Calculated properties

PbCo2V2O8 [I41cd] / r2SCAN+U / EFG V_zz (Pb) -9.84 ×10²¹ V/m² / EFG asymmetry (Pb) 0.94 / EFG V_zz (Co) 9.99 ×10²¹ V/m² / EFG asymmetry (Co) 0.24 / modulus of the cobalt nuclear quadrupole coupling e²Qq/h 101 MHz / position of the highest-frequency peak in the cobalt NQR spectrum 21.6 MHz
YCr6S8 [R-3] / HSE06 / computed smallest direct gap 0.19 eV
Ag5PdTe6 [C2/m] / r2SCAN+rVV10 / worst-axis ρ_0λ 25.2 ×10⁻¹⁶ Ω m²
CaRhGa [Pnma] / r2SCAN / plasma frequency ω_p 3.51 eV / root-mean-square Fermi velocity 4.77 ×10⁵ m/s / electrical resistivity times electron MFP 20.4 ×10⁻¹⁶ Ω m² / minimum plasma frequency 2.35 eV / largest principal value of ω_p 4.20 eV / figure of merit ρλ along the optimal transport axis 14.8 ×10⁻¹⁶ Ω m²
MgAl3 [Pm-3m] / r2SCAN / formation energy 0.01 eV per atom
La3Au3Zn8 [C2/m] / r2SCAN / mean Bader charge on lanthanum atoms 1.49 e / mean Bader charge on gold atoms -1.22 e / mean Bader charge on zinc atoms -0.10 e
C14H12CdN6O2S2 [P21/c] / r2SCAN+rVV10 / effective mass of electrons in the layer plane 6.8 m₀ / m*_DOS (electrons) 6.4 m₀ / effective density of states for electrons at T = 300 K 4.1e+20 cm^-3 / spacing of the two lowest CBs 0.00 eV / hole mass 10 m₀ / intralayer hole effective mass 6.9 m₀
K2Sb2SeS3 [P1] / r2SCAN+rVV10 / mean Bader basin volume V_Bader of K 21.4 Å^3 / mean Bader basin volume V_Bader of Sb 27.8 Å^3 / mean Bader basin volume V_Bader of Se 37.4 Å^3 / mean Bader basin volume V_Bader of S 33.8 Å^3
PtAu2Ga2Sn2 [C2/m] / r2SCAN / ε_2^inter(0.5 eV) 79 / ε_2^inter(0.75 eV) 62 / ε_2^inter(1 eV) 44 / ε_2^inter(1.25 eV) 36 / ε_2^inter(1.5 eV) 28 / ε_2^inter(2 eV) 21
C12H38B4N2O6 [P-1] / r2SCAN+rVV10 / shear modulus 5.5 GPa / Young's modulus of elasticity 14.3 GPa / Poisson's ratio 0.29 / theoretical density 1.19 g cm⁻³ / bulk modulus −V(∂P/∂V) 11.1 GPa / universal anisotropy index A^U 0.83
MoNiPd4 [P2/m] / r2SCAN / mean Bader basin volume V_Bader of Mo 13.7 Å^3 / mean Bader basin volume V_Bader of Ni 11.6 Å^3 / mean Bader basin volume V_Bader of Pd 15.0 Å^3
KMgRhF6 [Imma] / r2SCAN / electronic band gap at the r2SCAN level without SOC 1.89 eV
CsTl2AsO4 [Imm2] / r2SCAN / b-axis electron effective mass 0.30 m₀ / a-axis electron effective mass 0.50 m₀ / m_e*[001] 0.85 m₀
Ca3Ag2Au4 [C2/m] / r2SCAN / density of states at the Fermi level 0.31 per eV per atom
Sc2Cu3Al [P63/mmc] / r2SCAN / plasma frequency ω_p 3.98 eV / root-mean-square Fermi velocity 3.89 ×10⁵ m/s / electrical resistivity times electron MFP 12.6 ×10⁻¹⁶ Ω m² / minimum plasma frequency 3.78 eV / largest principal value of ω_p 4.36 eV / figure of merit ρλ along the optimal transport axis 10.4 ×10⁻¹⁶ Ω m²
MnCo4 [I4/m] / r2SCAN / ε_2^inter(0.5 eV) 37 / ε_2^inter(0.75 eV) 26 / ε_2^inter(1 eV) 29 / ε_2^inter(1.25 eV) 30 / ε_2^inter(1.5 eV) 27 / ε_2^inter(2 eV) 22
LaPtGe [P-6m2] / r2SCAN / mean Bader basin volume V_Bader of La 21.5 Å^3 / mean Bader basin volume V_Bader of Pt 26.6 Å^3 / mean Bader basin volume V_Bader of Ge 20.8 Å^3
FeCo3 [P21/m] / r2SCAN / atomic volume 11.2 Å^3/atom
Cs2RbTlCl4 [P2/m] / r2SCAN+rVV10 / hole mass 9° off the bc-plane normal 2.4 m₀ / hole effective mass along [010] 2.4 m₀ / hole mass 9° off the c-axis 2.8 m₀
Gd3NCl6 [P-1] / r2SCAN / bulk-to-shear modulus ratio 1.65 / longitudinal speed of sound 3.64 km/s / shear-wave speed c_s 2.11 km/s / Debye-averaged speed of sound 2.34 km/s / Debye temperature 240 K / theoretical minimum κ_L 0.52 W/m·K
Y2Ag3MgSe6 [C2/m] / r2SCAN / ε_2^inter(0.5 eV) 14 / ε_2^inter(0.75 eV) 4.7 / ε_2^inter(1 eV) 3.3 / ε_2^inter(1.25 eV) 1.7 / ε_2^inter(1.5 eV) 0.98 / ε_2^inter(2 eV) 0.55
ScRuB4 [Cmmm] / r2SCAN / Re ε_r at 633 nm wavelength 9.4 / Im(ε) at 633 nm 18
ammonium fluorotitanate [P-3m1] / r2SCAN+rVV10 / atomic volume 8.1 Å^3/atom; vs experimental value: volume = 8.39 Å³/atom (diffraction)
YTaON2 [Pnma] / r2SCAN / occupation n_2p per N atom 4.2 / band center ε_2p − E_VBM of occupied N states -2.40 eV